| Formula | Space group | System | Method | Remark | Magnetic moment [μB/atom] | lab value |
|---|---|---|---|---|---|---|
| Mn2Fe3(001) slab | No. 69 | 9.9 Å film | RPBE | - | 1.75 | - |
| triiron silicide (Fe3Si) | No. 225 | (110)-oriented surface, 7.8 Å film | BLYP | - | 1.46 | - |
| ScVSi4 | - | (110) film, about 8 Å thick (on the ordered crystal's own axes), with La for the outermost Sc | PBEsol | doubtful: the cells may differ in a second way, such as a distortion that only some of them made, so their differences needn't come from the stated change | 0.12 | - |
| Mn2V2O7 | C2/m | - | r2SCANh | - | 0.91 | - |
| EuZn2PAs | P3m1 | (11-20) surface, 4.1 Å film | r2SCAN | - | 1.40 | - |
| cobalt metal (Co) | - | (0001) film, about 8 Å thick, with Cu for the outermost Co | PBEsol | - | 0.79 | - |
| SnMgTiTe4 | R3m | - | LDA | - | 0.05 | - |
| ilmenite NiTiO3 | R-3 | - | r2SCAN+rVV10 | not the ground state | 0.40 | saturation moment per atom = 0.446 μB (in a saturating field, 1.5 K, pulsed-field magnetisation) |
| L12 Fe3Ge(111) slab | - | 4.2 Å film | LDA | - | 1.82 | - |
| RhPd | - | (110) film, about 8 Å thick ({100} on the underlying cubic axes), with Fe for the outermost Pd | WC | - | 1.11 | - |
| CsCl-type iron monoaluminide | - | - | LDA | - | 0.34 | - |
| VPtSi(110) slab | No. 216 | 6.1 Å film | LDA | - | 0.21 | - |
| Ta2TiVO8 | Cm | - | PBE | - | 0.21 | - |
| A15 V3Ga | Pm-3n | - | PBEsol | doubtful | 0.12 | - |
| Fe2AlB2 MAB phase | - | - | r2SCAN | - | 0.59 | saturation moment per atom = 0.5 μB (orthorhombic AlFe2B2 type, powder, SQUID magnetometry) |
| lanthanum monotelluride (LaTe) | - | (001) film, about 10 Å thick, with Ce for the outermost La | WC | - | 0.00 | - |
| Hf5MnAs4 | No. 12 | - | PBEsol | - | 0.14 | - |
| Ti3VO8 | Cm | - | TPSS | - | 0.08 | - |
| MnNi2Pd3Ge3 | No. 38 | - | AM05 | - | 0.43 | - |
| ZrVSe4 | Pc | - | PBEsol | - | 0.17 | - |
| CrWMo2As4I4 | - | sheet | optB88-vdW | - | 0.06 | - |
| BaSrLaRuO6 | No. 146 | - | optB88-vdW | - | 0.30 | - |
| HfVSe4 | No. 10 | sheet, 1 layer | PBEsol | - | 0.19 | - |
| CoNiCu(100) slab | No. 44 | 3.7 Å film | PBEsol | - | 0.89 | - |